formula, space group, system, theory, result, measured
Zr2GaN(11-20), R3m, slab thickness = 6.4 Å, DFT (PBEsol), surface energy γ 1.91 J/m2, -
LuFe2, P63/mmc, -, DFT (PBEsol), DOS within ~0.4 eV of EF 1.024 states/eV per atom; spin polarisation near the Fermi level -2.06 %; maximum atom-resolved spin moment 1.595 Bohr magnetons, "LuFe2 (Fd-3m): ordered moment 1.67 μB (for Fe, polarized neutron scattering)"